| compound | space group | system | functional | V/N [A^3/atom] | experiment |
|---|---|---|---|---|---|
| sulfur | P2<sub>1</sub>/c | (010)-plane biaxial strain: +2% | rev-vdW-DF2 | 24 | unstrained S (P21/c): volume 24.30 Å³/atom (diffraction) |
| C8H5ClAs4 | P-1 | - | r2SCAN+D3(BJ) | 15 | - |
| Co3N2 | I4/mmm | - | DFT (PBEsol) | 9 | - |
| CdAgSbS<sub>4</sub> | C2 | ordered, space group C2 | DFT (PBEsol) | 24 | - |
| GeSeTe | Immm | at 4.5 GPa | r2SCAN+D3(BJ) | 27 | - |
| SnB<sub>2</sub>VO<sub>6</sub> | R-3 | uniaxially strained by -2.4% along [0001] | r2SCAN meta-GGA | 11 | - |
| titanium ruthenium silicide (TiRuSi) | Pnma | (001)-plane biaxial strain: -1.5% | HSE06 hybrid DFT | 14 | unstrained TiRuSi (Ima2): volume 14.16 Å³/atom (diffraction) |
| Mn2Co4AlGe | P4/mmm | - | PET-OMat-S (machine-learned potential) | 12 | - |